{"formula": "Chevrel-phase Mo3S4", "case": "-0.75% uniaxial strain along [1-100]", "lab value": "unstrained Mo3S4 (R-3): volume 18.99 Å³/atom (diffraction)", "xc": "non-SCC DFTB+LJ (tight binding)", "volume per atom [Å³/atom]": 22}
{"formula": "rhombohedral In3Ga4Sb3As4", "sg": "#160", "xc": "PET-OMat-S (machine-learned potential)", "remark": "without LO-TO splitting", "ω_max(Γ) [cm^-1]": 243}
{"formula": "rhombohedral Li4RhAg3", "sg": "#166", "xc": "DFT (PBEsol)", "density of states N(E) averaged over approximately E_F ± 0.2 eV [states/eV per atom]": 0.281, "Voigt–Reuss–Hill shear modulus [GPa]": 18.79, "E_VRH [GPa]": 51.33, "elastic modulus C11 [GPa]": 112.0, "elastic modulus C12 [GPa]": 48.42, "elastic modulus C13 [GPa]": 32.53}
{"formula": "MnAu2Sn", "sg": "Fm-3m", "case": "+1.5% uniaxial strain along [111]", "xc": "MACE-MPA-0 (machine-learned potential)", "total energy per atom referenced to zero strain [meV/atom]": 0.511, "axial stress under uniaxial loading (tensile positive) [GPa]": 0.531}
{"formula": "cubic GaPbBi2", "sg": "#225", "case": "on the lattice of GaSnBi2", "xc": "r2SCAN meta-GGA", "⟨d_NN⟩ [Å]": 3.291, "mean bond length between the Pb site and its 8 nearest neighbours [Å]": 3.291}
{"formula": "cubic ZrIrCo4", "sg": "#216", "case": "+1.5% uniaxial strain along [001]", "xc": "BLYP", "calculated energy band gap [eV]": 0.0}
{"formula": "Pb3MgTeSSe2", "sg": "C2/m", "xc": "MACE-MPA-0 (machine-learned potential)", "E_form [eV per atom]": -0.6}
{"formula": "tetragonal KBe4As3", "sg": "#123", "xc": "AM05", "effective mass of electrons [m_e]": 0.40}
{"formula": "orthorhombic TiCr2NbO8", "sg": "#21", "case": "at 3 GPa", "xc": "r2SCAN meta-GGA", "net spin moment [μB per atom]": 0.4}
{"formula": "hexagonal tungsten disilicide", "case": "-1.6% uniaxial strain along [1-100]", "xc": "r2SCAN meta-GGA", "calculated E_g^dir [eV]": 0.788}
{"formula": "rhombohedral CoPt", "sg": "#166", "case": "at 9 GPa", "lab value": "CoPt (P4/mmm) at ambient pressure: band gap 0 eV (metallic, no gap)", "xc": "PBEsol+DMFT", "calculated energy band gap [eV]": 0.0}
{"formula": "orthorhombic Li2MgBr4", "sg": "#65", "case": "+1.6% uniaxial strain along [010]", "xc": "r2SCAN meta-GGA", "total energy per atom referenced to zero strain [meV/atom]": 0.504, "axial stress under uniaxial loading (tensile positive) [GPa]": 0.442}
{"formula": "tetragonal Ni4In5", "sg": "#139", "xc": "mTASK", "density of states N(E) averaged over approximately E_F ± 0.2 eV [states/eV per atom]": 0.481}
{"formula": "trigonal chromium sulfide chloride", "sg": "#156", "xc": "SCAN0", "net spin moment [μB per atom]": 1.0}
{"formula": "rhombohedral CdZn3Se2Te2", "sg": "#160", "xc": "r2SCAN meta-GGA", "ρ_calc [g/cm³]": 6.737, "⟨d_NN⟩ [Å]": 2.758, "unit-cell edge length a [Å]": 3.941, "c lattice constant [Å]": 39.68, "mean bond length between the Zn site and its 6 nearest neighbours [Å]": 2.780}
{"formula": "tetragonal LiZnCdGaSe4", "sg": "#82", "case": "+2.25% biaxial strain in the (110) plane", "xc": "GLLB-SC", "direction-averaged hole mass m_h (harmonic mean) [m_e]": 0.415}